First-principles data

- RbAlSbH (P3m1): PBEsol calculated band gap E$_g$ 1.7 eV
- Ag$_2$SnSe$_2$Te (Cmc2$_1$): r2SCANh calculated band gap E$_g$ 0.8 eV
- Cs$_2$HgPbSe$_4$ (I-4): SOGGA11 calculated band gap E$_g$ 0.8 eV
- Mg2Hg2Se3Te (R3m), +2% biaxial strain in the (11-20) plane: PBEsol calculated band gap E$_g$ 0.0 eV
- Ba$_3$Sc$_2$Cu$_2$O$_5$S$_2$ (I4/mmm): HSE06 calculated band gap E$_g$ 3.0 eV [lab value: band gap 3.24 eV (powder, diffuse reflectance)]
- BeZn$_2$STe$_2$ (Imm2): DD-PBE0 calculated band gap E$_g$ 2.1 eV
- Mn8BC3 (P422): HSE06 calculated band gap E$_g$ 0.0 eV
- AgAsO3 (C2/m): GW (G0W0@HSE06) calculated band gap E$_g$ 2.6 eV
- Ni2Au (I4/mmm): PBEsol+DMFT calculated band gap E$_g$ 0.0 eV
- In$_4$Ni$_4$Bi$_3$Sb (P-43m): LAK calculated band gap E$_g$ 0.0 eV
- Ca$_2$AlTaO$_6$ (Fm-3m): GAM calculated band gap E$_g$ 3.6 eV
- NaYSeTe (I212121), +1.6% biaxial strain in the (001) plane: vdW-DF-C09 calculated band gap E$_g$ 2.1 eV